Computed values

Ba2PdSe [R-3m, rhombohedral] was studied in HSE, where its cell volume per atom equals 35.9 Å3/atom. Within GGA-PBEsol, HfZrTiNi4As3P [Pm, monoclinic] is found to have a cell volume per atom of 14.8 Å3/atom. Within PET-MAD-S 1.6 (machine-learned potential), VMoP2 [P-3m1, trigonal] is found to have a cell volume per atom of 13.8 Å3/atom. Within PET-OMAD-S (machine-learned potential), CdZnSeTe [Cc] is found to have a cell volume per atom of 27.9 Å3/atom. Ti4MoWCr6 [I4/mmm, tetragonal] was studied in r²SCAN (remark: doubtful: a missing or small moment may come from starting with too little spin, or none), where its cell volume per atom equals 13.7 Å3/atom. Within BEEF-vdW, Co2NiPt3Si6 [Pm] is found to have a cell volume per atom of 13.2 Å3/atom. Within GGA-PBEsol, Ba4SnSi3Ge4 [P1] is found to have a cell volume per atom of 27.3 Å3/atom. ceria (CeO2) was studied in SevenNet-0 (machine-learned potential), where its cell volume per atom equals 13.6 Å3/atom. Experimentally, it has a volume of 13.20 Å³/atom (diffraction). Bi2O2Te [I4/mmm] was studied in GGA-PBEsol, where its cell volume per atom equals 19.9 Å3/atom. Within HSEsol, Sc2TaC2 [C2/c, monoclinic] is found to have a cell volume per atom of 14.2 Å3/atom. VTeSe4 [P-1, triclinic] was studied in rVV10, where its cell volume per atom equals 25.3 Å3/atom. Within GGA-PBEsol, Mg4Ag3 [I4/mmm, tetragonal] is found to have a cell volume per atom of 18.3 Å3/atom. PuRh3 [Pm-3m, cubic] was studied in MACE-MPA-0 (machine-learned potential), where its cell volume per atom equals 16.5 Å3/atom. When it is measured, the volume is 16.51 Å³/atom (diffraction). Within GGA-PBEsol, Cu2Al3 [C2/m] is found to have a cell volume per atom of 13.8 Å3/atom. Ga4BiSb3 [P-43m, cubic] was studied in r²SCAN, where its cell volume per atom equals 29.6 Å3/atom. Within DFT-LDA, CaBiSbO6 [P312, trigonal] is found to have a cell volume per atom of 13.8 Å3/atom. Within MEAM (force field), Co3Cu [R-3m, rhombohedral] is found to have a cell volume per atom of 11.3 Å3/atom. Within r²SCAN, rock-salt GaN [Fm-3m] is found to have a cell volume per atom of 9.4 Å3/atom. When GaN (P63mc) is measured, the volume is 11.52 Å³/atom (diffraction). WRhPt3Ni [Cmcm, orthorhombic] was studied in GGA-PBEsol, where its cell volume per atom equals 14.1 Å3/atom. Within HSE, PdZnF6 [R-3] is found to have a cell volume per atom of 12.7 Å3/atom. As measured, it has a volume of 12.10 Å³/atom (diffraction). Within r2SCAN0, RbNaPb2Sb2 [Cm, monoclinic] is found to have a cell volume per atom of 36.2 Å3/atom. NiCu3 [Pm-3m, cubic] was studied in PET-OMat-S (machine-learned potential), where its cell volume per atom equals 11.5 Å3/atom. GdCuOSe [P4/nmm, tetragonal] was studied in GGA-PBEsol, where its cell volume per atom equals 16.1 Å3/atom. Within r²SCAN, CuCd2InSe4 [Cm] is found to have a cell volume per atom of 26.7 Å3/atom. Within GGA-PBEsol, Sc4V3FeO12 [P-1] (remark: doubtful) is found to have a cell volume per atom of 9.7 Å3/atom. Ag4Al3 [Immm, orthorhombic] was studied in r²SCAN, where its cell volume per atom equals 16.3 Å3/atom. Within rigid-ion Morse (force field), SiGe3O8 [Cc, monoclinic] is found to have a cell volume per atom of 13.5 Å3/atom. Within GGA-PBEsol, MgTi2O4 [Cmcm, orthorhombic] is found to have a cell volume per atom of 9.6 Å3/atom. Within r²SCAN, Ti8SnGeN4O2 [Imm2] is found to have a cell volume per atom of 11.6 Å3/atom. Within PET-MAD-S 1.6 (machine-learned potential), Ba2Ca7Se3Te6 [Cm, monoclinic] is found to have a cell volume per atom of 32.7 Å3/atom. Within GGA-PBEsol, BaMoWO6 [P312, trigonal] is found to have a cell volume per atom of 15.2 Å3/atom. FeRhPd [P4/nmm] was studied in PET-OMat-S (machine-learned potential), where its cell volume per atom equals 13.1 Å3/atom.